Simulation summary

Ga2AlN3 (C2221), neutral Ga-site vacancy (VGa) (site 1 of 2), 48-atom simulation cell; r2SCAN; theoretical widest gap in the density of states around EF: 1.733 eV; theoretical E_gap (HOMO-LUMO): 0.836 eV; vs measured: Ga2AlN3 (alloy, P63mc): band gap = 4.09 eV (film, photoluminescence peak)
vanadyl dibromide (VOBr2) (Immm), ultrathin sheet, layer number N = 1; LDA; near-Fermi-level density of states (DOS, window half-width ≈ 0.2 eV): 0.516 states/eV per atom; spin polarization ratio near the Fermi energy: 99.83 %; maximum local spin moment: 1.191 Bohr magnetons
LaIr2B2N (I4/mmm), Pb substituting for Ir (PbIr), substituted fraction x = 1/10; r2SCAN+SOC; near-Fermi-level density of states (DOS, window half-width ≈ 0.4 eV): 0.301 states/eV per atom
(010) V3Se4 surface (C2/m), d_slab = 6.7 Å; PBEsol+DMFT (remark: not the ground state); maximum long-time d-shell magnetic moment in the paramagnetic phase: 2.564 Bohr magnetons; highest instantaneous on-site magnetic moment of the d electrons: 2.876 Bohr magnetons
LaCo2GeN (Cmcm); HSE06 (remark: doubtful: the cell isn't fully relaxed); near-Fermi-level density of states (DOS, window half-width ≈ 0.4 eV): 0.309 states/eV per atom; spin polarization ratio near the Fermi energy: -11.93 %; maximum local spin moment: 1.977 Bohr magnetons
Sr2CuSi (R3m); PET-OMAD-S (machine-learned potential); min. optical phonon freq. at Γ (imag. as negative): 125.5 cm-1
(001) Ta5W6Mo surface (Immm), d_slab = 13.5 Å; PBEsol; surface energy γ: 3.22 J/m^2
Ta2AlC MAX phase (P63/mmc), (10-10) surface, 10.6 Å film; r2SCAN+SOC (remark: doubtful: it includes the strain energy of another functional's geometry); surface energy γ: 3.16 J/m^2
Mo3VSe7Te (Cm), As substituting for Se (As_Se) (site 3 of 5), substituted fraction x = 1/28; HSE06+D3(BJ); near-Fermi-level density of states (DOS, window half-width ≈ 0.4 eV): 0.269 states/eV per atom
BaVAs2O8 (C2/m), (100) surface, 4.1 Å film; HSE06; CBM depth below vacuum: 5.79 eV
ordered TiIn0.5Al0.5 (P4/mmm); PBEsol; formation energy from the elements: -0.32 eV/atom
CuGePSe (R3m); LDA (remark: doubtful: it includes the strain energy of another functional's geometry); formation energy from the elements: -0.15 eV/atom
Ag3AuSn4 (Cmce); SevenNet-l3i5 (machine-learned potential); formation energy from the elements: -0.03 eV/atom
Ti3Nb2VN6 (Pmm2), W substituting for Nb (W_Nb) (site 1 of 2), substituted fraction x = 1/8; r2SCAN (remark: doubtful: two programs disagree under PBEsol); maximum local spin moment: 1.614 Bohr magnetons
InBiSe2 (R-3m), (10-10) surface, 11.0 Å film; TASK; theoretical energy gap: 0.66 eV
NbWMo14 (P4/mmm); r2SCAN+SOC; near-Fermi-level density of states (DOS, window half-width ≈ 0.4 eV): 0.542 states/eV per atom
(311) IrPt3 surface (Pm-3m), d_slab = 11.7 Å; HSE06; theoretical energy gap: 0.00 eV
HfTe, (11-20) film, about 7 Å thick; optB86b-vdW (remark: doubtful: the gap is so narrow that the bands may be crossed or inverted); theoretical smallest valence-to-conduction band gap at the same k-point: 0.239 eV
Sn3SiAs4S4 (P1); HSE06+D3; mean separation ⟨d⟩ between tin and its 4 closest neighbors: 2.535 Å
(001) Sr8N4O surface (F-43m), d_slab = 16.2 Å; rSCAN; vacuum work function: 2.72 eV
Y3Mn2Ge7 (Cmmm), Si substituting for Ge (SiGe) (site 2 of 4), dopant: Si, 14.3%; r2SCAN; near-Fermi-level density of states (DOS, window half-width ≈ 0.4 eV): 0.538 states/eV per atom
hexagonal gadolinium trihydride (P-3c1), neutral H-site vacancy (VH) (12-fold site), Gd-rich limit, 24-atom supercell; HSE06 (remark: doubtful: it includes the strain energy of another functional's geometry); E_f: 0.03 eV
Ti3Te2 (I4/mmm), ultrathin sheet, 2L; r2SCAN+rVV10; near-Fermi-level density of states (DOS, window half-width ≈ 0.2 eV): 0.748 states/eV per atom
(110) Sc4HfRu surface (P4/mmm), d_slab = 9.0 Å; r2SCAN; mean NN distance: 2.825 Å; geometric slab thickness excluding atomic radii: 6.854 Å; minimum nearest-neighbour distance: 2.594 Å
KCuCl2 (R-3m); HISS; theoretical smallest valence-to-conduction band gap at the same k-point: 5.855 eV
magnesium acetylide (MgC2) (P42/mnm), Ir substituting for Mg (IrMg), substituted fraction x = 1/16; PBEsol; ΔE_sub: 2.46 eV
(100) CaPt2AlSi surface (P4/nmm), d_slab = 4.1 Å; r2SCAN (remark: doubtful); vacuum work function: 3.42 eV
(010) CoCu2Al surface (C2/m), d_slab = 4.0 Å; r2SCAN; mean NN distance: 2.420 Å; geometric slab thickness excluding atomic radii: 2.804 Å; minimum nearest-neighbour distance: 2.373 Å
Si3CGe2 (Imm2), neutral C self-interstitial (C_i), 30-atom cell, μi = μi(pure element); PBEsol; E_f: 1.75 eV
(10-10) LiTiTe2 surface (P-3m1), d_slab = 10.1 Å; HSE06; magnetic moment: 0.25 μB/atom
(110) MgZrNi2 surface (Fm-3m), d_slab = 8.7 Å; BEEF-vdW; vacuum work function: 4.03 eV
(11-20) MnPdS2 surface (R-3m), d_slab = 6.2 Å; vdW-DF2; magnetic moment: 0.78 μB/atom